First-principles data

- CuPt-ordered GaSb0.5As0.5, (1,1) superlattice: BLYP calculated bandgap energy 0.00 eV [experiment: GaSb0.5As0.5 (alloy, F-43m): band gap 0.81 eV]
- SrS in R3m: HSE06 calculated bandgap energy 3.57 eV [experiment: SrS (Fm-3m): band gap 4.32 eV (an indirect gap, at an unstated temperature)]
- CsKPdH2 in I4mm: LDA calculated bandgap energy 1.12 eV
- NiRhF6 in R-3, (0001) biaxial strain, ε = +2.4%: sX-LDA calculated bandgap energy 2.75 eV
- Tl2CaGeS4 in I-42m: evGW0@PBEsol calculated bandgap energy 1.98 eV
- Ba2ScBiO6 in R-3, +2% biaxial strain in the (0001) plane: PBEsol calculated bandgap energy 1.73 eV
- ordered Rb0.5K0.5Te0.5Se0.5 in P3m1: HSE06 calculated bandgap energy 1.33 eV
- PbHgSTe in Pmm2: r2SCAN calculated bandgap energy 0.81 eV